| compound | symmetry | system | method | remark | result | measured |
|---|---|---|---|---|---|---|
| MgLa3Al2 | P-3m1 | - | PBEsol | - | compression modulus 46 GPa | - |
| HfCoP | Pnma, No. 62 | neutral P vacancy, 24-atom cell, from the pure elements | r2SCAN+rVV10 | - | formation energy 4.7 eV | - |
| Ge2As2Te5 | P-3m1, No. 164 | W incorporated on the As sublattice, 1 in 8 | r2SCAN+rVV10 | - | net magnetic moment of the simulation cell (spin only) 2.999 μB; maximum local spin moment 1.845 μB | - |
| stibnite Sb2S3 | Pnma | Se substituting for S (3-fold site), 1 in 24 | HSE06+D3(BJ) | doubtful: it includes the strain energy of another functional's geometry | ΔE_sub 0.2 eV | - |
| TaNi6Ga | P-6m2, No. 187 | neutral Ni vacancy (site 1 of 2), 24-atom cell | r²SCAN | - | average displacement of first-nearest-neighbor atoms away from the defect site -0.024 Å; max. displacement of host atoms 0.092 Å | - |
| CaIrGaAl | R3m, No. 160 | - | vdW-DF-cx | - | theoretical bandgap 0.0 eV | - |
| BaMgPb | P4/nmm, No. 129 | - | PBEsol | - | density of states N(E) averaged over approximately EF ± 0.4 eV 0.297 states/eV per atom; shear modulus (VRH average) 19.72 GPa; VRH Young's modulus 48.81 GPa; elastic stiffness c11 62.81 GPa; elastic stiffness c12 12.89 GPa; elastic stiffness c13 20.07 GPa | - |
| ScHf6N8 | Fm-3m, No. 225 | neutral B in an interstitial position, 60-atom cell, from the pure elements | OFR2 | doubtful: it includes the strain energy of another functional's geometry | formation energy 0.9 eV | - |
| c-trizirconium tetranitride | I-43d, No. 220 | Rh incorporated on the Zr sublattice, 16.7% Rh | PBEsol+SOC | doubtful: the moment doesn't fit the electron count, so bands are partly filled on this k-mesh | net magnetic moment of the simulation cell (spin only) 0.652 μB; maximum local spin moment 0.305 μB; maximum absolute local orbital moment 0.019 μB | - |
| Ba2WO5 | Pnma | Li substituting for W, 1 in 4 | HSE06 | - | theoretical widest DOS gap near the Fermi level EF 2.351 eV; theoretical gap between the highest occupied and lowest unoccupied levels 1.185 eV; net magnetic moment of the simulation cell (spin only) 1 μB; maximum local spin moment 0.541 μB | undoped Ba2WO5 (Pnma): band gap = 3.9 eV (powder, UV-vis diffuse reflectance) |
| Fr3IrF6 | Fm-3m, No. 225 | neutral F vacancy, 30-atom cell | HSE06 | doubtful: differences from other cells or methods may come from unequal k-meshes, smearings or other settings | maximum local spin moment 0.728 μB | - |
| TiNbAu (001) | P4/nmm, No. 129 | 9.2 Å film | r²SCAN | - | mean NN distance 2.794 Å; geometric slab thickness excluding atomic radii 7.625 Å; shortest interatomic distance 2.780 Å | - |